Calculated properties

According to r2SCAN, CaSc₂Se₄ (calcium scandium selenide) (space group Fd3̄m, cubic) has a volume of 27 Å³ per atom.
According to r2SCAN+U, TiV₂O₄ (titanium vanadium oxide) (space group Fd3̄m, cubic) has a volume of 11 Å³ per atom.
According to rev-vdW-DF2, DyICl2 (space group C2/m) has a volume of 34 Å³ per atom.
According to r2SCAN, Fe3Ni13 (space group P4/mmm) has a volume of 11 Å³ per atom.
At the r2SCAN+rVV10 level, Ga₅P₃Se₃ (space group Cc, monoclinic) shows a volume of 22 Å³ per atom.
According to r2SCAN, Sr₃Zn₂As₄ (strontium zinc arsenide) (space group C2/m, monoclinic) has a volume of 25 Å³ per atom.
At the r2SCAN+rVV10 level, the Ti-Nb-In compound Ti₄NbIn₃ (space group P4/mmm, tetragonal) shows a volume of 18 Å³ per atom.
According to r2SCAN, LaSc₂S₄ (lanthanum scandium sulfide) (space group Pnma, orthorhombic) has a volume of 21 Å³ per atom.
At the r2SCAN+rVV10 level, K₃SbS₄ (potassium thioantimonate) (space group Cmc2₁, orthorhombic) shows a volume of 28 Å³ per atom. Measurements on K3SbS4 (Cmc21) find a volume of 29.12 Å³/atom (diffraction).
According to r2SCAN+U+rVV10, Ba₂CuScO₄ (barium copper scandium oxide) (space group P4/mmm, tetragonal) has a volume of 17 Å³ per atom.
According to r2SCAN, Ti₂Te (titanium telluride) (space group C2/m, monoclinic) has a volume of 21 Å³ per atom.
According to r2SCAN, the Zn-In compound ZnIn (space group Cmcm, orthorhombic) has a volume of 21 Å³ per atom.
According to r2SCAN, Ni3Sn (space group Fm-3m) has a volume of 13 Å³ per atom. Experiment gives it a volume of 13.37 Å³/atom (diffraction).
According to HSE06+D3, K3Ca(HPO4)(PO4) (space group Cm) has a volume of 14 Å³ per atom.
At the r2SCAN level, FeSi-type rhenium monosilicide shows a volume of 14 Å³ per atom. Experiment gives ReSi (P213) a volume of 13.61 Å³/atom (diffraction).
At the r2SCAN level, ZrIrSn (space group P-62m) shows a volume of 19 Å³ per atom. When it is measured, the volume is 18.88 Å³/atom (diffraction).
At the r2SCAN level, distorted perovskite calcium hafnium sulfide shows a volume of 22 Å³ per atom.
According to r2SCAN, the Dy-Ni-Ir compound Dy₄Ni₃Ir (space group Pmm2, orthorhombic) has a volume of 20 Å³ per atom.
According to r2SCAN, the Ni-Al compound Ni₇Al (space group I4/mmm, tetragonal) has a volume of 11 Å³ per atom.
According to r2SCAN, half-Heusler YPdBi (space group F-43m) has a volume of 25 Å³ per atom.
According to optB86b-vdW, CuNbTe₂ (copper niobium telluride) (space group P2₁/m, monoclinic) has a volume of 22 Å³ per atom.
At the r2SCAN level, the Ca-La-Pt compound CaLaPt₂ (space group Amm2, orthorhombic) shows a volume of 24 Å³ per atom.
According to r2SCAN, La3GdO (space group Pm-3m) has a volume of 28 Å³ per atom.
At the r2SCAN level, ordered Hf₀.₅Zr₀.₅TiAs (space group I4mm, tetragonal) shows a volume of 17 Å³ per atom.
At the r2SCAN level, SrCu₄Si (strontium copper silicide) (space group Cmmm, orthorhombic) shows a volume of 16 Å³ per atom.
At the HSE06 level, BiGaTeO₆ (space group P3̄1c, trigonal) shows a volume of 13 Å³ per atom.
At the r2SCAN level, VSeCl (space group I4̄m2, tetragonal) shows a volume of 22 Å³ per atom.
According to r2SCAN, YBiSe₃ (yttrium bismuth selenide) (space group R3m, rhombohedral) has a volume of 30 Å³ per atom.
At the r2SCAN level, ordered CdTe₀.₈S₀.₂ (space group I4̄, tetragonal) shows a volume of 33 Å³ per atom.
According to r2SCAN+rVV10, KSrVO4 (space group P212121) has a volume of 15 Å³ per atom. Experimentally, KSrVO4 (P212121) has a volume of 15.72 Å³/atom (diffraction).
According to r2SCAN, ordered Ta₀.₂₅Nb₀.₇₅ (space group Fm3̄m, cubic) has a volume of 18 Å³ per atom.
At the r2SCAN+rVV10 level, half-Heusler LiMgBi shows a volume of 26 Å³ per atom.